DFT-PBEsol run on GdAgO2 in P6_3/mmc, hexagonal finished: largest single-site spin moment (m_max) = 6.763 μ_B
HSE12s run on SrFeCr2O8 in P-3m1, trigonal, -1% [11-20] uniaxial strain finished: largest single-site spin moment (m_max) = 4.254 μ_B
rMS-RPBEl run on MnMoIr6 in P-6m2, hexagonal, spin-parallel state finished: largest single-site spin moment (m_max) = 3.092 μ_B
hybrid DFT (HSE06) run on Nb2WVO8 in Cmmm (remark: not the ground state; doubtful: the result may have an error that comes from the set-up or the analysis) finished: largest single-site spin moment (m_max) = 1.585 μ_B
PBEsol+U run on wolframite-type NiWO4, spin-parallel state (remark: doubtful: the cell isn't fully relaxed) finished: largest single-site spin moment (m_max) = 1.802 μ_B [experimental value: NiWO4 (P2/c): ordered moment = 2.25 μB (single crystal, for Ni, single-crystal neutron diffraction)]
hybrid DFT (HSE06) run on Ag2Li2RhO4 in C2/m, monoclinic finished: largest single-site spin moment (m_max) = 0.634 μ_B
MS-PBEl run on CoMnVS4 in Cm, spins up-up-down finished: largest single-site spin moment (m_max) = 1.371 μ_B
DFT (r2SCAN) run on Sr2FeAsO6 in I4/m, spins ferromagnetic finished: largest single-site spin moment (m_max) = 4.080 μ_B, median optical transition energy E_med = 7.661 eV
DFT (r2SCAN) run on CsNiRhCl6 in P-31m, +1.5% shear strain between [11-20] and [1-100] finished: largest single-site spin moment (m_max) = 1.432 μ_B
rVV10 run on C14H16Cu2N8S4 in P-1, triclinic finished: largest single-site spin moment (m_max) = 0.448 μ_B
r2SCAN+rVV10 run on ZrVI6 in P-31m, trigonal finished: largest single-site spin moment (m_max) = 2.518 μ_B
HISS run on Cr4AgHgSe8 in F-43m, spins parallel finished: largest single-site spin moment (m_max) = 3.012 μ_B
DFT (r2SCAN) run on YCrNi4 in F-43m (remark: doubtful) finished: largest single-site spin moment (m_max) = 3.804 μ_B
hybrid DFT (HSE06) run on Mn3HgS4 in Pmm2, orthorhombic, using the Cd3HgS4 cell parameters finished: largest single-site spin moment (m_max) = 4.567 μ_B
DFT (r2SCAN) run on Cs2KNi2F7 in I4/mmm finished: largest single-site spin moment (m_max) = 1.740 μ_B
HISS run on CrPtF6 in P-1, triclinic, FM state finished: largest single-site spin moment (m_max) = 2.504 μ_B